Computed values

| Crystal | Symmetry | System | Method | Result | experimental value |
|---|---|---|---|---|---|
| CsCl-type TlCl | - | - | PBE | mass density 6.747 g/cm³; mean nearest-neighbour distance 3.372 Å; a-axis length 3.894 Å; smallest separation between any thallium atom and another atom 3.372 Å | density = 7004 kg/m³ (303 K), a = 3.834 Å (CsCl type, 298 K) |
| ScB₇N₈ | Pmm2 | - | PBE+D3(BJ) | mass density 2.494 g/cm³; mean nearest-neighbour distance 1.496 Å; a-axis length 2.604 Å; cell length b 12.73 Å; unit cell dimension c 4.672 Å; average distance from the Sc site to its 3 nearest neighbors 1.742 Å | - |
| Ir₂Ni₆TaSi₃ | Pm | - | r2SCAN | mass density 11.52 g/cm³; mean nearest-neighbour distance 2.349 Å; a-axis length 5.203 Å; cell length b 3.746 Å; unit cell dimension c 7.417 Å; β angle of the conventional unit cell 92.31 ° | - |
| Pb₂HfSnO₆ | Pmm2 | - | PBEsol | mass density 9.630 g/cm³; mean nearest-neighbour distance 2.128 Å; a-axis length 4.102 Å; cell length b 8.154 Å; unit cell dimension c 4.164 Å; average distance from the Hf site to its 5 nearest neighbors 2.055 Å | - |
| Ge | P6₃/mmc | - | PBE | mass density 6.226 g/cm³; mean nearest-neighbour distance 2.989 Å; a-axis length 2.989 Å; unit cell dimension c 10.01 Å; average distance from the Ge site to its 12 nearest neighbors 3.015 Å | Ge (P63/mmc): a = 3.986, c = 6.577 Å (nanostructure, synchrotron X-ray diffraction); Ge (diamond, Fd-3m): density = 5.35 g/cm³ (293 K) |
| Ga2In2AsSb3 | Pm | - | r2SCAN | mass density 5.532 g/cm³; mean nearest-neighbour distance 2.611 Å; a-axis length 7.641 Å; cell length b 4.409 Å; unit cell dimension c 7.647 Å; β angle of the conventional unit cell 109.4 ° | - |
| AlPN₂ | P3m1 | - | PBE+D3(BJ) | mass density 2.791 g/cm³; mean nearest-neighbour distance 1.807 Å; a-axis length 3.082 Å; unit cell dimension c 18.66 Å; average distance from the P site to its 3 nearest neighbors 1.831 Å | - |
| InVO₄ | Cmmm | - | PBEsol | mass density 5.688 g/cm³; mean nearest-neighbour distance 1.903 Å; a-axis length 6.583 Å; cell length b 6.824 Å; unit cell dimension c 2.987 Å; average distance from the In site to its 6 nearest neighbors 2.129 Å | InVO4 (phase not stated): density = 4.61 g/cm³ (crystalline phase) |
| CsInPb₂F₆ | R3 | - | PBE | mass density 5.708 g/cm³; mean nearest-neighbour distance 2.491 Å; a-axis length 6.967 Å; average distance from the In site to its 6 nearest neighbors 2.854 Å | - |
| TiReS₂Se₂ | P3m1 | - | PBE+D3(BJ) | mass density 6.667 g/cm³; mean nearest-neighbour distance 2.446 Å; a-axis length 3.321 Å; unit cell dimension c 23.79 Å; average distance from the Ti site to its 6 nearest neighbors 2.480 Å | - |
| ordered AgLiCl₁.₅Br₀.₅ | Pmm2 | - | PBE | mass density 4.149 g/cm³; mean nearest-neighbour distance 2.663 Å; a-axis length 3.861 Å; cell length b 5.495 Å; unit cell dimension c 7.844 Å; average distance from the Li site to its 6 nearest neighbors 2.696 Å | - |
| CuTiN₂ | P6₃/mmc | - | PBEsol | mass density 6.146 g/cm³; mean nearest-neighbour distance 2.090 Å; a-axis length 2.970 Å; unit cell dimension c 9.860 Å; average distance from the Ti site to its 6 nearest neighbors 2.068 Å | - |
| WSi | P-6m2 | - | PBEsol | mass density 11.98 g/cm³; mean nearest-neighbour distance 2.509 Å; a-axis length 3.111 Å; unit cell dimension c 3.505 Å; average distance from the Si site to its 6 nearest neighbors 2.509 Å | - |
| ZrSe2 | Fm-3m | - | PBEsol | mass density 6.010 g/cm³; mean nearest-neighbour distance 2.817 Å; a-axis length 6.506 Å; average distance from the Se site to its 4 nearest neighbors 2.817 Å | ZrSe2 (hexagonal, P-3m1): density = 5.48 g/cm³ |
| Zr2CoAuIn | Cmmm | - | PBEsol | mass density 10.09 g/cm³; mean nearest-neighbour distance 2.659 Å; a-axis length 10.36 Å; cell length b 10.68 Å; unit cell dimension c 3.291 Å; average distance from the Co site to its 9 nearest neighbors 2.678 Å | - |
| ordered Sn₀.₅Ge₀.₅Sb₂S₄ | C2/m | - | rVV10 | mass density 4.489 g/cm³; mean nearest-neighbour distance 2.721 Å; a-axis length 25.13 Å; cell length b 3.979 Å; unit cell dimension c 6.950 Å; β angle of the conventional unit cell 95.43 ° | - |
| ordered In₀.₇₅Al₀.₂₅P₀.₇₅As₀.₂₅ | P3m1 | - | PBEsol | mass density 4.526 g/cm³; mean nearest-neighbour distance 2.490 Å; a-axis length 4.109 Å; unit cell dimension c 13.54 Å; average distance from the In site to its 4 nearest neighbors 2.553 Å | - |
| TlAuNSb | R3m | at a pressure of 3 GPa | PBEsol | mass density 10.72 g/cm³; mean nearest-neighbour distance 2.308 Å; average first-shell bond length around the Sb site 2.704 Å | - |
| CuIn | R-3m | - | PBEsol | mass density 8.523 g/cm³; mean nearest-neighbour distance 2.737 Å; a-axis length 3.121 Å; unit cell dimension c 12.36 Å; average distance from the Cu site to its 6 nearest neighbors 2.737 Å | - |
| Ti4MoCAs4 | P3m1 | - | PBEsol | mass density 6.664 g/cm³; mean nearest-neighbour distance 2.467 Å; a-axis length 3.174 Å; unit cell dimension c 17.11 Å; average first-shell bond length around the Ti site 2.546 Å | - |
| CoAl | R3̄m | collinear AFM, moments changing sign from one (101̄1) plane to the next | PBE | mass density 5.833 g/cm³; mean nearest-neighbour distance 2.488 Å | CoAl (Pm-3m): density = 6.04 g/cm³ |
| K₂AgSbI₆ | Fm3̄m | - | r2SCAN | mass density 4.168 g/cm³; mean nearest-neighbour distance 3.222 Å; a-axis length 11.95 Å; average distance from the I site to its 2 nearest neighbors 2.986 Å | - |
| BaSrNiWO₆ | F4̄3m | uniaxial strain ε = -0.8% along [001] | r2SCAN | mass density 7.363 g/cm³; mean nearest-neighbour distance 2.116 Å; minimum first-shell distance around Sr 2.818 Å; maximum distance from Sr to its first-shell neighbors 2.832 Å; mean transverse normal strain 0.240 % | - |
| VTaNbC₃ | P3̄m1 | P3̄m1 atomic arrangement with 0% mixed pairs | r2SCAN | mass density 9.530 g/cm³; mean nearest-neighbour distance 2.178 Å; a-axis length 3.103 Å; unit cell dimension c 15.08 Å | - |